crystal & space group & case & theory & remark & result & experimental value \\
\hline
Cd3SSeTe & P3m1 & - & hybrid DFT (HSE06) & - & theoretical bandgap 0.83 eV & - \\
tetragonal CdSn3O4 & P4mm, tetragonal & - & rev-vdW-DF2 & - & electron effective mass 0.95 m0 & - \\
tetragonal Li4MoO4 & I4/m, tetragonal & - & DFT (PBE) & - & mean density of states in a window of roughly ±0.2 eV centred on E_F 0.292 states/eV per atom; spin polarization near E_F 71.98 %; maximum site-projected spin moment 0.547 μB & - \\
triclinic Ga3Al3AsP5 & P1, triclinic & +3% [100]/[001] shear strain & HSE06@PBE & - & theoretical min. direct gap 2.109 eV & - \\
TaNbO5 & Pmn21 & - & PET-OMAD-S (machine-learned potential) & - & volume 13.8 Å3/atom & - \\
Li3VS4 & P-43m & - & BLYP & - & formation energy -1.34 eV/atom & - \\
tetragonal TiInP2 & P4/mmm, tetragonal & - & DFT-LDA & - & lowest zone-center optical phonon frequency (negative if imaginary) -79.89 cm⁻¹ & - \\
monoclinic Zr2CN & C2/c, monoclinic & - & DFT (PBEsol) & - & volume 12.4 Å3/atom & - \\
tetragonal BaSnO2S & P4/mmm, tetragonal & - & DFT (PBE) & doubtful & mean density of states in a window of roughly ±0.2 eV centred on E_F 0.093 states/eV per atom & - \\
rhombohedral Zn5Ge & R32, rhombohedral & +2.25% biaxial strain in (0001), no Poisson relaxation & DFT (PBE) & doubtful & ΔE vs. the undeformed cell 8.096 meV atom⁻¹ & - \\
monoclinic GeSi7 & C2/m, monoclinic & biaxial ε_∥ = +1.5%, (010) plane & DFT (PBEsol) & - & ΔE vs. the undeformed cell 5.616 meV atom⁻¹; average in-plane stress (tensile positive) 2.904 GPa & - \\
monoclinic InSe & - & - & DFT-LDA & - & G_Hill 18.26 GPa; VRH Young's modulus 46.47 GPa; Hill-averaged Poisson ratio 0.272 & - \\
trigonal CsAu3Se2 & P-3m1, trigonal & - & DFT (PBE) & - & theoretical min. direct gap 2.499 eV & - \\
orthorhombic Mo2NbGe6 & C222, orthorhombic & - & DFT-LDA & - & volume 15.0 Å3/atom & - \\
rhombohedral Ba2BiTaO6 & - & +1.6% biaxial strain in (0001), no Poisson relaxation & DFT (PBEsol) & - & average in-plane stress (tensile positive) 4.800 GPa & - \\
tetragonal TiZrCu & I4mm, tetragonal & - & PW91 & - & theoretical bandgap 0.00 eV & - \\
rhombohedral Ag3Cu2PdSn2 & R3m, rhombohedral & - & DFT (PBE) & doubtful: it includes the strain energy of another functional's geometry & formation energy 0.02 eV/atom & - \\
tetragonal MgSnO2 & P4mm, tetragonal & - & PBE+D3(BJ) & - & a 3.865 Å; lattice parameter c 4.578 Å; mass per unit volume 4.249 g/cm^3; mean NN distance 2.055 Å; smallest first-neighbour distance of oxygen 2.001 Å; longest O–neighbour distance in the first coordination sphere 2.220 Å & - \\
trigonal V2W2SSe7 & P3m1, trigonal & - & PBE+D3(BJ) & - & net magnetization 0.14 μB/atom & - \\
NiCuSbAs & P3m1 & - & DFT (PBEsol) & - & mean density of states in a window of roughly ±0.2 eV centred on E_F 0.393 states/eV per atom; average v_F 6.838 10⁵ m/s & - \\
hexagonal LaPt3Ga2 & P6/mmm, hexagonal & biaxial ε_∥ = +1%, (0001) plane & r²SCAN+rVV10 & - & volume 18.4 Å3/atom & - \\
rhombohedral CdHgTe2 & R3m, rhombohedral & ε_[0001] = +1.5%, uniaxial & DFT (PBE) & - & volume 37.3 Å3/atom & - \\
FeIr3PtNi3 & P-4m2 & - & BLYP & - & mean density of states in a window of roughly ±0.2 eV centred on E_F 1.320 states/eV per atom; spin polarization near E_F 6.86 %; maximum site-projected spin moment 2.797 μB & - \\
tetragonal Ba2NbSnO6 & P4/mmm, tetragonal & - & revPBE & doubtful & mean density of states in a window of roughly ±0.2 eV centred on E_F 0.117 states/eV per atom & - \\
TaMoTe4 & - & atomically thin sheet, in-plane strain: +3%, biaxial & r²SCAN+rVV10 & - & vacuum work function 5.19 eV & - \\
rhombohedral In6GaSb7 & R3m, rhombohedral & - & DFT (PBEsol) & - & theoretical bandgap 0.00 eV & - \\
tetragonal Cu2TlS2 & I4/mmm, tetragonal & - & rev-vdW-DF2 & - & volume 19.0 Å3/atom & volume 19.09 Å³/atom (diffraction) \\
tetragonal YScAlN3 & I4mm, tetragonal & pressure: 6 GPa & DFT (PBE) & - & a 3.232 Å; lattice parameter c 13.34 Å; mass per unit volume 4.836 g/cm^3; mean NN distance 2.061 Å; smallest first-neighbour distance of yttrium 2.266 Å; longest Y–neighbour distance in the first coordination sphere 2.405 Å & - \\
HfZr2TiSi4 & Pmm2 & - & LAK & - & volume 17.6 Å3/atom & - \\
hexagonal Ge3Si3N8 & P-6, hexagonal & - & DFT (PBE) & - & electron effective mass 0.36 m0 & - \\
K3Cu3As2 & R-3m & -1.5% biaxial strain in the (0001) plane & DFT (PBE) & - & directionally averaged hole effective mass (harmonic mean) 0.872 m0; ΔE vs. the undeformed cell 1.675 meV atom⁻¹; average in-plane stress (tensile positive) -0.645 GPa & - \\
AgAl & Pmmn & -1.2% biaxial strain in the (010) plane & PET-MAD-S 1.6 (machine-learned potential) & - & ΔE vs. the undeformed cell 1.940 meV atom⁻¹; average in-plane stress (tensile positive) -1.558 GPa & - \\